- copper aluminum ditelluride (CuAlTe2) (space group I-42d, No. 122): HSE06 hybrid DFT calculated Eg 2.3 eV [measured: band gap 2.06 eV]
- Lu2SiO5 (space group P21/c): r2SCAN meta-GGA atomic volume 12 Å3/atom [measured: volume 12.04 Å³/atom (diffraction)]
- Mg2TaN3 (space group Cmc21), temperature: 300: Boltzmann equation in PET-MAD, on a structure that the potential relaxed and DFT didn't mean LTC at 300 K (phonon Boltzmann equation, machine-learned force field) 33.45 W m⁻¹ K⁻¹, lattice thermal conductivity along the most conductive direction at 300 K from the Boltzmann transport equation with a machine-learned potential 37.75 W m⁻¹ K⁻¹, smallest eigenvalue of κ_lat (ML potential, phonon BTE, T = 300 K) 29.91 W m⁻¹ K⁻¹, κph anisotropy ratio (max/min, 300 K, MLFF + BTE) 1.26, average isotopically pure lattice thermal conductivity at 300 K (BTE, machine-learning potential) 34.18 W m⁻¹ K⁻¹, average phonon linewidth-to-frequency ratio at 300 K from the Boltzmann transport equation with a machine-learned interatomic potential 0.62 %
- Nb3Se2 (space group I4/mmm, No. 139): rev-vdW-DF2 net magnetization 0.0 Bohr magnetons per atom
- Cu2Se3 (space group Fdd2, No. 43): HSE06+D3 mass per unit volume 6.24 g/cc, formation energy with respect to competing phases 140 meV atom⁻¹
- ScRuP (space group Pnma, No. 62): r2SCAN meta-GGA enthalpy of formation -1.2 eV/atom
- cobalt aluminate spinel: r²SCAN+U (remark: without scattering by spins) κph,a (300 K, r2SCAN+U BTE) 30.69 W m⁻¹ K⁻¹, b-axis lattice thermal conductivity κl at T = 300 K from Boltzmann transport theory at the r²SCAN+U level 30.69 W m⁻¹ K⁻¹, r²SCAN+U Boltzmann transport lattice thermal conductivity κ_lat along [001] at 300 K 30.69 W m⁻¹ K⁻¹, lattice thermal conductivity along the most conductive direction at 300 K (BTE, r2SCAN+U) 30.69 W m⁻¹ K⁻¹, κl,avg (300 K, isotopically pure, BTE, r²SCAN+U) 30.76 W m⁻¹ K⁻¹
- HfRhSi (001) (space group Pnma, No. 62): r2SCAN meta-GGA γ_surf 2.4 J/m^2
- Ge8Se7S (space group P-1, No. 2): Boltzmann equation in r²SCAN+D4 average lattice thermal conductivity at 300 K from the Boltzmann transport equation with r2SCAN 3.90 W m⁻¹ K⁻¹, r2SCAN+vdW average phonon linewidth-to-frequency ratio at 300 K 0.9 %, smallest eigenvalue of the κL tensor at 300 K (r2SCAN-BTE) 1.52 W m⁻¹ K⁻¹, κL,max/κL,min (r2SCAN+vdW, 300 K) 4.6
- Ba2Sr3Pd (space group Cmcm), (021) surface: GGA-PBEsol vacuum work function 2.6 eV
- CeTe2I2 (101) (space group C2/m, No. 12): r²SCAN+rVV10 (remark: perhaps lowered by a distortion) γ_surf 0.2 J/m^2
- ThAl3 (10-11) (space group P6_3/mmc, No. 194): r2SCAN meta-GGA γ_surf 1.3 J/m^2
- zinc-blende gallium phosphide: PBEsol, with the gap widened to HSE06's ε∞ (scissor-corrected to the HSE06 gap) 9.5, static dielectric constant ε0 with a scissor correction to the HSE06 gap 11.6
- BaCu(PO4)F (space group P2_12_12_1, No. 19): Boltzmann equation in r²SCAN+U (remark: without scattering by spins) lattice thermal conductivity anisotropy κ_max/κ_min at 300 K (r2SCAN+U) 1.32, smallest principal value of the r2SCAN+U lattice thermal conductivity tensor at 300 K 1.51 W m⁻¹ K⁻¹, directionally averaged κL at 300 K (BTE, r2SCAN+U) 1.80 W m⁻¹ K⁻¹
- Ga2GeS (space group I-42d): r²SCAN+rVV10 frequency of the softest optical mode at the Brillouin-zone center 77 1/cm, highest zone-centre phonon wavenumber with the longitudinal-optical (LO) correction 317 1/cm, largest eigenvalue of the static dielectric tensor 16.1
- ScRhSi2 (010) (space group Pnma, No. 62): r2SCAN meta-GGA γ_surf 1.8 J/m^2
- CsEr6CI12 (space group R-3, No. 148): HSE06 hybrid DFT (remark: 4f levels left out) calculated minimum direct band gap 1.00 eV
- CsSnS3 (space group P-1, No. 2): r²SCAN+rVV10 calculated Eg 2.0 eV [measured: band gap 2.44 eV (triclinic)]
- CsDyBeTe3 (space group Cmcm), (010) surface: r²SCAN+rVV10 (remark: 4f levels left out) E_vac − E_VBM 2.5 eV
- NiV2O4(SO3)2 (space group P-1, No. 2), gap: own, wavelength: 564, thickness: 200: r²SCAN+U calculated blueshift of the optical absorption onset from the electronic band gap 0.10 eV, real part of the complex refractive index at 564 nm 2.66, optical anisotropy Δn (564 nm) 0.230
- matlockite-type BaBrF (space group P4/nmm): Boltzmann equation in r²SCAN off-diagonal share of the lattice thermal conductivity at 300 K from r2SCAN Boltzmann transport 5.05 %, ratio of maximum to minimum directional lattice thermal conductivity at 300 K from the Boltzmann transport equation with the r2SCAN functional 1.54, smallest eigenvalue of the κL tensor at 300 K (r2SCAN-BTE) 1.73 W m⁻¹ K⁻¹, average phonon linewidth-to-frequency ratio at 300 K from the Boltzmann transport equation with r2SCAN 2.51 %, avg. lattice thermal conductivity (LTC) at 300 K with the r2SCAN meta-GGA 2.34 W m⁻¹ K⁻¹
- Ti2Te (space group C2/m, No. 12): r2SCAN meta-GGA modulus of rigidity 44 GPa, elastic modulus 110 GPa
- La2ThS5 (011) (space group Pnma, No. 62): r2SCAN meta-GGA γ_surf 0.7 J/m^2
- Cu2CoTeO6 (space group Ibca, No. 73): r²SCAN+U+rVV10 (remark: the magnetic order is undecided) max. atomic moment 2.56 μ_B, μ_0M_s 0.11 T, energy change from FM to the most stable non-FM ordering -9 meV per magnetic atom
- Li3Mg4Zn2 (space group P-3m1, No. 164): Meep, on r²SCAN wire-grid polarizer extinction ratio at 365 nm 24.7 dB, wire-grid polarizer transmittance at 365 nm 78 %
- Fe13Pt3 (space group Amm2, No. 38): r2SCAN meta-GGA net magnetization 2.4 Bohr magnetons per atom
- TiNbO4 (space group Cmmm, No. 65): r2SCAN meta-GGA mass per unit volume 5.08 g/cc, formation energy with respect to competing phases 20 meV atom⁻¹, crystal binding energy relative to isolated atoms 6.79 eV/atom, total DOS at the Fermi energy 0.36 per eV per atom
- Hf3Zn3C (space group Fd-3m, No. 227): r2SCAN meta-GGA width of the photon-energy interval showing hyperbolic behaviour 0.00 eV, chroma √(a*² + b*²) 4, L* 76, a* (+ red, − green) 2, yellowness (b*) 4, minimum ħω_p over polarizations 1.93 eV
- wurtzite-derived Zn3MoN4: r2SCAN meta-GGA ε∞ (r2SCAN) 7.04
- Ti3Cu2O (space group P4_132, No. 213): r2SCAN meta-GGA (remark: the magnetic order is undecided) net magnetization 0.0 Bohr magnetons per atom
- Nb2Mn3Ir (space group P63/mmc): r²SCAN, from the optical spectrum conduction-electron plasma energy 1.51 eV
- Ag2InGaS4 (space group I-4, No. 82): G0W0@r²SCAN, with spin-orbit coupling where it matters, averaged at 300 K, over all directions average electron effective mass me* from G0W0 0.179 m_e